Computed values

formula & symmetry & case & method & calculated bandgap energy [eV] & measured \\
\hline
AsSeBr & P6₃mc, #186 & - & HSE06+D3 & 1.65 & - \\
TaLaSr₂O₆ & R3̄, #148 & in the Ca₂LaTaO₆ lattice & mBJ & 5.40 & - \\
Al₃Tl₂In₂As₇ & R3m, #160 & - & DFT (PBEsol) & 0.00 & - \\
Al₂MgGeO₆ & R3, #146 & - & LAK & 5.76 & - \\
Mo3Ir2Cu3 & R32 & - & r2SCAN-L & 0.00 & - \\
TaRu2 & P6422 & at 2 GPa & DFT (r2SCAN) & 0.00 & - \\
In₃Pd₄ & R3̄, #148 & - & hybrid DFT (HSE06) & 0.00 & - \\
W₂PbBa₃O₆F₈ & P1, #1 & - & r2SCAN0 & 5.85 & - \\
C₅₀H₄₈N₆O₂ & P1̄, #2 & - & mBEEF & 0.98 & - \\
LuOBr & Pmmn, #59 & - & DSH & 7.05 & - \\
Ag₄Cu₄Ir & I4/mmm, #139 & - & rev-vdW-DF2 & 0.00 & - \\
Pd₃Ir₃ScY₅ & Imm2, #44 & - & DFT (PBEsol) & 0.00 & - \\
Ni₇IrGe₄ & P3̄m1, #164 & - & hybrid DFT (HSE06) & 0.00 & - \\
NbRb₃O₄ & I4̄2m, #121 & - & evGW0@r2SCAN & 5.30 & - \\
wolframite-type MoMgO₄ & - & - & DD-r2SCANH & 4.57 & MoMgO4 (C2/m): optical gap = 4.97 eV (the energy at which the edge's Urbach tails converge, from 100 to 500 K, by optical absorption, on a single crystal) \\
Nb₃Sb₂ & R3̄m, #166 & pressurized to 1 GPa & DFT (r2SCAN) & 0.00 & - \\
In4Ta2O11 & P-1 & on the lattice of Bi4Ta2O11 & M05 & 3.82 & - \\
TiGeO₄ & I4̄, #82 & under biaxial strain of -0.75% in the (001) plane & DD-RSH-CAM & 9.37 & - \\
V4SnC2Se & P-6m2 & - & DFT (PBEsol) & 0.00 & - \\
CuNiO2 & I4122 & +3% biaxial strain in the (100) plane & MS-B86bl & 0.00 & CuNiO2 (phase not stated): band gap = 2.4 eV (sol-gel film on p-Si) \\
Al₃CuAs₂Se₂ & P4̄m2, #115 & - & hybrid DFT (HSE06) & 2.08 & - \\
TaAl8 & I4/mmm & - & HISS+SOC & 0.00 & - \\
MnCo2B4 & Immm & spins up-down-up-down & rMS-RPBEl & 0.00 & - \\
ZnAg₂SiSSe₃ & Cm, #8 & in the Ag₂CdSiSSe₃ lattice & DFT (r2SCAN) & 0.71 & - \\